Crystal  Space group  Case  Functional  Remark  Electron affinity χ [eV]  expt.
Al1 As2 Ga2 P1(100)  I-4m2  7.9 Å film  PW91  -  4.15  -
Fe1 S1 Sb1(010)  P21/c  11.7 Å film  PBEsol  doubtful  4.67  -
Ge1 Hf1 O4(100)  Cmmm  13.2 Å film  HSE06@PBE  -  6.45  -
PbSb2Te4  R-3m  sheet, 2 layers  HSE06  -  4.34  -
CdZn2S2Se  Imm2  (100) surface, 7.9 Å film  AM05  -  3.67  -
wurtzite ZnO  P63mc  (10-10) surface, 5.6 Å film  PBE  -  4.47  electron affinity = 4.6 eV ((10-10) face)
Ag1 As1 O2(001)  C2  12.6 Å film  HSE06@PBE  -  2.58  -
Ga2Al3As4Sb  R3m  (11-20) surface, 8.3 Å film  PBE+D3(BJ)  -  3.95  -
zincblende GaN(110)  F-43m  9.7 Å film  r²SCAN  -  4.19  GaN (wurtzite, P63mc): electron affinity = 4.2 eV
Cl3 Ge1 Rb1(100)  P21/m  21.9 Å film  SCAN  -  2.01  -
ilmenite-type ZnSnO3(0001)  -  14.3 Å film  PBE  -  5.14  -
Al1 Ga2 In1 P4(010)  Cm  7.9 Å film  PBEsol  -  3.88  -
Pt1 S4 Sn1  P2/m  sheet, 3 layers  HSE06@PBE  -  4.68  -
InSbSTe2  R3m  sheet, 1 layer  r2SCAN+rVV10  doubtful  5.28  -
Al2O3  -  (0001) film, about 9 Å thick, with Ga for the outermost Al  HSE06  -  1.94  -
SnZnSeTe  R3m  (11-20) surface, 8.1 Å film  PBE  -  3.83  -
H1 Na1 S1(001)  P21/m  11.6 Å film  LDA  -  2.18  -
Ca2 Cl1 N1(11-20)  R-3m  10.9 Å film  PBE  -  1.66  -
Al1 N3 Sc2(001)  Immm  18.5 Å film  PBE  -  2.66  -
C1 O3 Rb2(10-11)  P63/mcm  6.1 Å film  PBE0@PBE  -  0.45  -
Mo1 S4 W1  Pm  sheet, 4 layers  HSE06@PBE  doubtful  3.95  -
Al1 Ga2 N3(100)  Imm2  7.9 Å film  PBEsol  -  3.91  -
Cd1 Se3 Zn2(10-10)  P63mc  7.1 Å film  r²SCAN  -  3.89  -
TiSnO4  Cmmm  (010) surface, 13.3 Å film  HSE06  -  4.97  -